First-principles data

1. iron chromium oxide (Fe3CrO6) [Cmc2_1]: r2SCAN+U maximum atomic magnetic moment μ_max 3.87 Bohr magnetons, magnetization 0.22 T, energy of the lowest non-ferromagnetic order relative to the ferromagnetic state -182 meV per magnetic atom
2. Cl4I2K2Re [I4/m]: r2SCAN+rVV10 maximum atomic magnetic moment μ_max 1.82 Bohr magnetons, magnetization 0.00 T, energy of the lowest non-ferromagnetic order relative to the ferromagnetic state -13 meV per magnetic atom
3. gadolinium lead carbide (Gd3PbC) [Pm-3m]: r2SCAN maximum atomic magnetic moment μ_max 7.03 Bohr magnetons, magnetization 2.08 T, magnitude of the spin polarization at the Fermi level 70 %, energy of the lowest non-ferromagnetic order relative to the ferromagnetic state 33 meV per magnetic atom
4. Br2Co2SeTe [Pmm2]: r2SCAN+rVV10 maximum atomic magnetic moment μ_max 0.57 Bohr magnetons, magnetization 0.00 T, magnitude of the spin polarization at the Fermi level 0.0 %, energy of the lowest non-ferromagnetic order relative to the ferromagnetic state -12 meV per magnetic atom
5. cobalt fluoride (CoF3) [C2]: r2SCAN maximum atomic magnetic moment μ_max 3.03 Bohr magnetons, magnetization 0.17 T, energy of the lowest non-ferromagnetic order relative to the ferromagnetic state -141 meV per magnetic atom; vs experimental value: CoF3 (R-3c): ordered moment 4.4 μB (for Co, 4.2 K)
6. sodium cobalt fluoride (Na5Co2F12) [P-1]: r2SCAN+U (remark: the magnetic order is undecided) maximum atomic magnetic moment μ_max 0.88 Bohr magnetons, magnetization 0.05 T, energy of the lowest non-ferromagnetic order relative to the ferromagnetic state 0.0 meV per magnetic atom
7. Mn3Pd2F10 [P-421m]: r2SCAN+U maximum atomic magnetic moment μ_max 4.27 Bohr magnetons, magnetization 0.00 T, energy of the lowest non-ferromagnetic order relative to the ferromagnetic state -6 meV per magnetic atom
8. sodium lead chromium oxide (Na3PbCr3O8) [R-3m]: r2SCAN+U (remark: the magnetic order is undecided) maximum atomic magnetic moment μ_max 2.50 Bohr magnetons, magnetization 0.60 T, energy of the lowest non-ferromagnetic order relative to the ferromagnetic state 0.0 meV per magnetic atom
9. manganese cobalt germanide (MnCoGe) [P-62m]: r2SCAN maximum atomic magnetic moment μ_max 3.55 Bohr magnetons, magnetization 1.39 T, magnitude of the spin polarization at the Fermi level 58 %, energy of the lowest non-ferromagnetic order relative to the ferromagnetic state 112.1 meV per magnetic atom; vs experimental value: MnCoGe (Pnma): saturation moment per atom 1.29 μB (polycrystal, 2 K, magnetometry to 7 T); MnCoGe (hexagonal Ni2In-type, P63/mmc): ordered moment 2.4 μB (for Mn, NMR)
10. Cu(IO3)(OH) [Pnma]: r2SCAN maximum atomic magnetic moment μ_max 0.66 Bohr magnetons, magnetization 0.00 T, energy of the lowest non-ferromagnetic order relative to the ferromagnetic state -22 meV per magnetic atom
11. beryllium vanadium oxide (BeVO2) [P3m1]: r2SCAN+U maximum atomic magnetic moment μ_max 1.98 Bohr magnetons, magnetization 0.00 T, energy of the lowest non-ferromagnetic order relative to the ferromagnetic state -326 meV per magnetic atom
12. Mn2Rh2B [P4/mmm]: r2SCAN maximum atomic magnetic moment μ_max 4.36 Bohr magnetons, magnetization 0.17 T, magnitude of the spin polarization at the Fermi level 76 %, energy of the lowest non-ferromagnetic order relative to the ferromagnetic state -194 meV per magnetic atom
13. AlPuO2(OH)4·2H2O [C2]: r2SCAN+rVV10 (remark: the magnetic order is undecided) maximum atomic magnetic moment μ_max 2.54 Bohr magnetons, magnetization 0.25 T
14. gallium chromium vanadium oxide (GaCrVO4) [Imma]: PBE+U maximum atomic magnetic moment μ_max 2.45 Bohr magnetons, magnetization 0.00 T, energy of the lowest non-ferromagnetic order relative to the ferromagnetic state -119 meV per magnetic atom
15. Mn-Ni-Cu compound Mn2NiCu2 [I4/mmm]: r2SCAN maximum atomic magnetic moment μ_max 3.82 Bohr magnetons, magnetization 1.63 T, magnitude of the spin polarization at the Fermi level 19 %, energy of the lowest non-ferromagnetic order relative to the ferromagnetic state 42 meV per magnetic atom
16. lanthanum technetium silicide (LaTc3Si2) [P6/mmm]: r2SCAN maximum atomic magnetic moment μ_max 0.60 Bohr magnetons, magnetization 0.22 T, magnitude of the spin polarization at the Fermi level 7 %, energy of the lowest non-ferromagnetic order relative to the ferromagnetic state 3.7 meV per magnetic atom
17. CeCo2P4 [I4/mmm]: r2SCAN maximum atomic magnetic moment μ_max 0.98 Bohr magnetons, magnetization 0.00 T, magnitude of the spin polarization at the Fermi level 0.0 %, energy of the lowest non-ferromagnetic order relative to the ferromagnetic state -104 meV per magnetic atom
18. lithium vanadium oxide (LiV2O5) [Cmcm]: r2SCAN+U maximum atomic magnetic moment μ_max 0.35 Bohr magnetons, magnetization 0.00 T, energy of the lowest non-ferromagnetic order relative to the ferromagnetic state -12 meV per magnetic atom
19. AsHMnO3 [C2/m]: r2SCAN+U maximum atomic magnetic moment μ_max 4.17 Bohr magnetons, magnetization 0.00 T, energy of the lowest non-ferromagnetic order relative to the ferromagnetic state -47 meV per magnetic atom
20. Zr-Mn-Pt compound ZrMnPt2 [Fm-3m]: r2SCAN (remark: the magnetic order is undecided) maximum atomic magnetic moment μ_max 4.25 Bohr magnetons, magnetization 0.00 T, magnitude of the spin polarization at the Fermi level 0.0 %, energy of the lowest non-ferromagnetic order relative to the ferromagnetic state -2 meV per magnetic atom
21. Lu-Fe-Ga compound LuFe4Ga8 [I4/mmm]: r2SCAN (remark: the magnetic order is undecided) maximum atomic magnetic moment μ_max 2.32 Bohr magnetons, magnetization 0.53 T, magnitude of the spin polarization at the Fermi level 38 %, energy of the lowest non-ferromagnetic order relative to the ferromagnetic state 1.9 meV per magnetic atom
22. wolframite-type MnO4Re: r2SCAN+U (remark: the magnetic order is undecided) maximum atomic magnetic moment μ_max 4.15 Bohr magnetons, magnetization 0.68 T, magnitude of the spin polarization at the Fermi level 100 %, energy of the lowest non-ferromagnetic order relative to the ferromagnetic state 1 meV per magnetic atom
23. cesium cobalt tungsten chloride (CsCoWCl6) [Pmma]: r2SCAN+U+rVV10 maximum atomic magnetic moment μ_max 2.67 Bohr magnetons, magnetization 0.00 T, energy of the lowest non-ferromagnetic order relative to the ferromagnetic state -193 meV per magnetic atom
24. nickel manganese oxide (NiMnO3) [P2_1/m]: r2SCAN+rVV10 maximum atomic magnetic moment μ_max 2.53 Bohr magnetons, magnetization 0.00 T, energy of the lowest non-ferromagnetic order relative to the ferromagnetic state -27.9 meV per magnetic atom; vs experimental value: NiMnO3 (R-3): ordered moment 2.2 μB (for Mn, neutron diffraction); NiMnO3 (ilmenite, R-3): saturation magnetisation 0.126 T (298 K)